{"compound": "rhombohedral Al3InO6", "space_group": "No. 146", "system": "(0001) in-plane biaxial strain of +0.8%", "method": "GGA-PBEsol", "calculated smallest direct gap [eV]": 3.626}
{"compound": "Pd", "space_group": "Fm-3m", "method": "GGA-PBEsol", "density of states within about 0.2 eV of the Fermi level [states/eV per atom]": 2.135, "mean Fermi velocity [10⁵ m/s]": 2.993, "shear modulus (Hill average) [GPa]": 57.69, "Young's modulus (Hill average) [GPa]": 158.2, "elastic constant C11 [GPa]": 250.1, "elastic constant C12 [GPa]": 182.5, "measured": "shear modulus 48.3 GPa, Young's modulus 121 GPa, C11 234.1 GPa (0 K, adiabatic), C12 176.04 GPa (single crystal, 300 K)"}
{"compound": "monoclinic VTa2C3", "space_group": "No. 15", "method": "SCAN", "density of states within about 0.4 eV of the Fermi level [states/eV per atom]": 0.422}
{"compound": "tetragonal MgKP", "space_group": "No. 129", "method": "GGA-PBEsol", "lowest optical phonon at the zone centre (negative if imaginary) [cm⁻¹]": 107.3, "mean electronic relative permittivity": 6.114, "long-wavelength refractive index (mean over directions)": 2.473}
{"compound": "orthorhombic W2GeSi3", "space_group": "No. 38", "system": "(001) in-plane biaxial strain of +0.8%", "method": "GGA-PBEsol", "calculated band gap [eV]": 0.00}
{"compound": "trigonal AlGa3N4", "space_group": "No. 156", "system": "uniaxial [0001] strain of +0.8%", "method": "GGA-PBEsol", "volume [Å³ per atom]": 11.2}
{"compound": "α-quartz SiO2", "space_group": "P3221", "method": "PBE+D3(BJ)", "remark": "doubtful: it includes the strain energy of another functional's geometry", "formation energy [eV per atom]": -2.83, "measured": "formation enthalpy -910.94 kJ/mol (alpha quartz)"}
{"compound": "WMoTe4", "system": "sheet, +6% uniaxial strain along a shortest lattice vector, other dimensions held", "method": "GGA-PBE", "mean distance to the nearest neighbour [Å]": 2.728, "height between the outermost atoms [Å]": 3.538, "shortest distance from Te to its first shell of neighbours [Å]": 2.728, "longest distance from Te to its first shell of neighbours [Å]": 2.768}
{"compound": "trigonal PtCoTe2", "space_group": "No. 164", "method": "GGA-PBE", "calculated band gap [eV]": 0.00}
{"compound": "trigonal MoWN2", "space_group": "No. 164", "system": "(0001) in-plane biaxial strain of +3%", "method": "GGA-PBE", "lattice constant a [Å]": 2.945, "lattice constant c [Å]": 5.647, "density [g/cm³]": 12.05, "mean distance to the nearest neighbour [Å]": 2.205, "shortest distance from Mo to its first shell of neighbours [Å]": 2.220, "longest distance from Mo to its first shell of neighbours [Å]": 2.220}
{"compound": "InGaP2", "space_group": "Pmn21", "system": "+1% uniaxial strain along [100]", "method": "GGA-PBEsol", "hole mass (harmonic mean over directions) [m_e]": 0.165, "energy relative to the unstrained cell [meV/atom]": 0.707, "uniaxial stress, positive in tension [GPa]": 1.044}
{"compound": "211 MAX phase Nb2CAl", "method": "SevenNet-0 (machine-learned potential)", "lowest optical phonon at the zone centre (negative if imaginary) [cm⁻¹]": 50.91}
{"compound": "rhombohedral Mn3Mg2LiO8", "space_group": "No. 160", "system": "(0001) in-plane biaxial strain of -1.2%", "method": "CHGNet 0.3.0 (machine-learned potential)", "volume [Å³ per atom]": 10.5}
{"compound": "monoclinic PtHfS2Se2", "space_group": "No. 10", "system": "keeping the TiPtS2Se2 lattice", "method": "PBE+D3(BJ)", "remark": "doubtful", "density of states within about 0.2 eV of the Fermi level [states/eV per atom]": 0.077}
{"compound": "orthorhombic CuF2 (copper(II) fluoride)", "space_group": "No. 61", "system": "uniaxial [100] strain of +0.5%", "method": "r2SCAN+D3(BJ)", "volume [Å³ per atom]": 10.8, "measured": "unstrained CuF2 (P21/c): volume 11.45 Å³/atom (diffraction)"}
{"compound": "BaSrO4", "space_group": "I422", "method": "GGA-PBE", "formation energy [eV per atom]": -1.66}
{"compound": "Pt8GeSi7", "space_group": "Pm", "method": "MACE-MPA-0 (machine-learned potential)", "shear modulus (Hill average) [GPa]": 62.92, "Young's modulus (Hill average) [GPa]": 169.8}
{"compound": "C54 titanium disilicide", "space_group": "No. 70", "system": "at 7.5 gigapascals", "method": "r²SCAN", "lattice constant a [Å]": 4.708, "lattice constant b [Å]": 8.085, "lattice constant c [Å]": 8.418, "density [g/cm³]": 4.313, "mean distance to the nearest neighbour [Å]": 2.496, "shortest distance from Ti to its first shell of neighbours [Å]": 2.512, "measured": "TiSi2 (C54, Fddd) at ambient pressure: density 4.04 g/cm³; TiSi2 (Fddd): a = 4.8, b = 8.27, c = 8.55 Å (quoted from Rosenkranz and Frommeyer, on the paper's own axes)"}
{"compound": "TiVO4", "space_group": "Pnc2", "method": "GGA-PBEsol", "volume [Å³ per atom]": 9.9}
{"compound": "tetragonal Bi4Mn2CaSr", "space_group": "No. 99", "system": "uniaxial [100] strain of +2.4%", "method": "GGA-PBE", "remark": "not the ground state; doubtful", "density of states within about 0.2 eV of the Fermi level [states/eV per atom]": 0.687}
{"compound": "monoclinic Li2MgGeO4 (lithium magnesium germanate)", "space_group": "No. 12", "method": "GGA-PBEsol", "calculated band gap [eV]": 3.52, "measured": "Li2MgGeO4 (orthorhombic Pmn2_1, Pmn21): band gap 5.47 eV (powder, 300 K, diffuse reflectance spectroscopy)"}
{"compound": "Fe5Ni3Pt2", "space_group": "R-3m", "method": "RPBE", "density of states within about 0.2 eV of the Fermi level [states/eV per atom]": 1.331, "spin polarisation near the Fermi level [%]": -77.06, "largest spin moment on one atom [μB]": 2.921}
{"compound": "monoclinic Al3BN4", "space_group": "No. 6", "method": "GGA-PBE", "shortest distance from Al to its first shell of neighbours [Å]": 1.843, "longest distance from Al to its first shell of neighbours [Å]": 1.959}
{"compound": "cubic YHg", "space_group": "No. 221", "method": "revPBE", "calculated band gap [eV]": 0.00}